Calculated properties

As measured, BaTiO3 (R3m) has a volume of 12.83 Å³/atom (diffraction). According to OFR2, rhombohedral BTO has a V/N of 13 A^3/atom.
According to MACE-MPA-0 (machine-learned potential), orthorhombic SrPb4Se4S (Immm, no. 71) has a V/N of 30 A^3/atom.
In the lab, BaAu2 (P6/mmm) shows a volume of 27.44 Å³/atom (diffraction). According to DFT-r2SCAN, hexagonal BaAu2 (P6/mmm, no. 191) has a V/N of 28 A^3/atom.
According to DFT-PBEsol, monoclinic AlNbO4 (C2/m) has a V/N of 12 A^3/atom.
According to DFT-PBEsol, monoclinic CsRbScInO4 (P2/m, no. 10) has a V/N of 16 A^3/atom.
At the DFT-PBEsol level, monoclinic Rb2CaCd2O4 (C2/m, no. 12) shows a V/N of 18 A^3/atom.
According to MACE-MPA-0 (machine-learned potential), rhombohedral In3Au3AlAs7 (R3m, no. 160) has a V/N of 27 A^3/atom.
At the DFT (LDA) level, cubic Mn3CdN (Pm-3m, no. 221) (remark: not the ground state) shows a V/N of 11 A^3/atom.
According to PET-MAD-S 1.6+D3(BJ) (machine-learned potential), Sn2PtS4Se2 (C2/m) has a V/N of 23 A^3/atom.
At the HSE06+D3(BJ) level, monoclinic AsFCl2 (Cm, no. 8) (remark: doubtful: it relaxed to a cell whose proportions differ from the given one's by over 8%) shows a V/N of 26 A^3/atom.
At the DFT-PBEsol level, hexagonal CsGdO2 (P6_3/mmc, no. 194) shows a V/N of 18 A^3/atom.
At the DFT-PBEsol level, orthorhombic Sn4PbS2Se3 (Imm2, no. 44) (at a pressure of 3 GPa) shows a V/N of 24 A^3/atom.
When Cu3As (P-3c1) is measured, the volume is 13.48 Å³/atom (diffraction). At the DFT-HSE06 level, cubic tricopper arsenide (Pm-3m, no. 221) shows a V/N of 24 A^3/atom.
At the DFT-r2SCAN level, tetragonal Ca4BiTe2Br (I4/mmm, no. 139) shows a V/N of 32 A^3/atom.
According to DFT-HSE06, orthorhombic MnCu5 (Cmmm, no. 65) has a V/N of 13 A^3/atom.
According to DFT-PBEsol, trigonal Cd5ZnSe4Te2 (P3m1, no. 156) has a V/N of 29 A^3/atom.
According to rVV10, monoclinic TiSn3Se8 (P2/m, no. 10) (uniaxial [100] strain of +2.4%) has a V/N of 26 A^3/atom.
According to MS1, tetragonal Au2AgAl (P4/mmm, no. 123) has a V/N of 16 A^3/atom.
According to r²SCAN-L, monoclinic Sr2HgO2Br2 (C2/m, no. 12) has a V/N of 24 A^3/atom.
According to DFT-HSE06, rhombohedral Pd3Te2 (R32, no. 155) has a V/N of 21 A^3/atom.
According to DFT-r2SCAN, Ti2PdN (R3m) has a V/N of 13 A^3/atom.
According to EAM (force field), Cu2Ag3 (Immm) has a V/N of 15 A^3/atom.
At the DFT-r2SCAN level, orthorhombic Y2Co4SiGeAs2 (Amm2, no. 38) shows a V/N of 15 A^3/atom.
According to PET-OMat-S+D3(BJ) (machine-learned potential), tetragonal InAl3P4 (I-42m, no. 121) has a V/N of 21 A^3/atom.